DFT results

Calculations on hexagonal ZnTe (space group P63mc) ((10-10) biaxial strain, ε_∥ = +1.5%, ε_⊥ = 0) with HSEsol yield a theoretical bandgap of 1.9 eV. As measured, ZnTe (P63mc) has a band gap of 2.3 eV (nanostructure, micro-photoluminescence of single nanowires at room temperature). Calculations on anti-ThCr2Si2-type Er2BiO2 with TM yield a density of states within about 0.2 eV of the Fermi energy of 2.086 states/eV per atom, a spin polarization P close to the Fermi level of -93.93 % and a maximum local spin moment of 2.777 μB. Calculations on NaRbK2OI2 (space group I4mm) with DFT-PBEsol yield a theoretical direct band gap of 1.298 eV. Calculations on marcasite-type NiSe2 (space group Pnnm) with PET-OMat-S (machine-learned potential) yield a lowest ω_opt(Γ) (< 0 if imaginary) of 84.18 1/cm. With DFT-PBEsol, we obtain for Co2AlRu3Cu2 (space group I4mm) a magnetic moment per atom of 0.3 μB/atom. With DFT-r2SCAN, we obtain for Zn3GaO4 (space group I-42m) a theoretical bandgap of 0.0 eV. With DFT-PBEsol, we obtain for TaTiW4Mo2 (space group P-4m2) (remark: without LO-TO splitting) a highest optical phonon frequency at Γ of 301 1/cm. With DFT-r2SCAN, we obtain for Li5HF4 (space group R-3m) ((0001) biaxial strain, ε = +1%) a theoretical bandgap of 5.9 eV.